- Mg2Hg5S7 in R3m, +1.5% shear strain between [0001] and [1-100]: HSE theoretical smallest direct gap 0.993 eV, energy relative to the unstrained cell 0.287 meV/atom, shear stress 0.245 GPa
- GeMgO3 ilmenite: rev-vdW-DF2 theoretical smallest direct gap 3.953 eV; vs lab value: GeMgO3 (Pbca): optical gap = 5.68 eV (polycrystal, 295 K, diffuse reflectance)
- CdHgSe4Zn2 in P3m1, at 2 GPa: GGA-PBEsol theoretical smallest direct gap 0.163 eV
- AlB2InP4 in Pmm2: HSE theoretical smallest direct gap 1.208 eV
- GeLi2SSe2 in Cmc21: PBE0-1/3 theoretical smallest direct gap 4.293 eV
- LaNaSe4Sr2 in P2/m, -1% biaxial strain in the (001) plane: r²SCAN theoretical smallest direct gap 1.849 eV
- Ag2InS4Sc in I-4: HSE theoretical smallest direct gap 2.688 eV
- O4SiSn in Cmmm, +4.5% shear strain between [001] and [010]: HSE theoretical smallest direct gap 4.085 eV
- CdHg3Te4 in Amm2: HSE12 theoretical smallest direct gap 0.521 eV
- GeSi3 in P-4m2, +0.75% biaxial strain in the (001) plane: optPBE-vdW theoretical smallest direct gap 0.737 eV
- Bi2Ca2SSr2 in I4/mmm, -1.5% uniaxial strain along [001]: MN12-SX theoretical smallest direct gap 1.704 eV
- BaSrTe2 in P4/mmm, at 1 GPa: HSE theoretical smallest direct gap 2.333 eV
- AuLiMoO4 in I-4: GGA-PBEsol theoretical smallest direct gap 2.009 eV
- InN4Sc2Y in P4mm: PBE0 theoretical smallest direct gap 2.184 eV
- AsGa3InP3 in Cm: HISS+SOC theoretical smallest direct gap 2.141 eV
- Ca2MgS3 in P-3m1: evGW0@PBEsol theoretical smallest direct gap 5.209 eV
- Ba3SrZn2S6 in Cm: HISS theoretical smallest direct gap 3.497 eV
- Lu2Sc2InN5 in R3m: HSE theoretical smallest direct gap 2.318 eV
- CdS3Se2Zn4 in R3m, on the lattice of MgZn4S3Se2: vdW-DF2 theoretical smallest direct gap 0.783 eV
- AlN2Sc in P3m1, -2.25% uniaxial strain along [11-20]: DD-PBE0 theoretical smallest direct gap 4.407 eV
- FInMoO4 in C2/m, -1.5% uniaxial strain along [001]: HSE theoretical smallest direct gap 5.590 eV
- Cd4MgS2Se3 in R3m: OFR2 theoretical smallest direct gap 0.994 eV
- trirutile-type Bi2MgO6, +0.5% biaxial strain in the (001) plane: HSE theoretical smallest direct gap 1.194 eV, energy relative to the unstrained cell 0.431 meV/atom, mean in-plane stress, positive in tension 1.119 GPa; vs lab value: Bi2MgO6 (P42/mnm): band gap = 1.8 eV (approximate, n-type conducting)
- CdS3TeZn3 in P3m1, +0.75% uniaxial strain along [1-100]: HSE theoretical smallest direct gap 1.110 eV, energy relative to the unstrained cell 0.288 meV/atom, uniaxial stress, positive in tension 0.526 GPa
- Ca6SSeTe4 in C2/m, on the lattice of Sr6SeSTe4: GGA-PBEsol theoretical smallest direct gap 1.823 eV
- Al4N3P in P-43m, at 4 GPa: HSE theoretical smallest direct gap 0.708 eV
- In5S3Sb3 in Pmm2, on the lattice of In5Sb3Se3: HSE theoretical smallest direct gap 0.333 eV
- HgMg3Te4 in P-43m, at 8 GPa: rev-vdW-DF2 theoretical smallest direct gap 1.370 eV
- CuGeIrS4 in Imma: DFT-LDA theoretical smallest direct gap 0.634 eV
- PdPbF6 in R-3: evGW0@r²SCAN theoretical smallest direct gap 5.293 eV
- NaAgHgGeSSe3 in P1, +2% biaxial strain in the (010) plane, other dimensions held: GGA-PBEsol theoretical smallest direct gap 0.249 eV
- AgC2N3 in Pnma: B1WC theoretical smallest direct gap 5.018 eV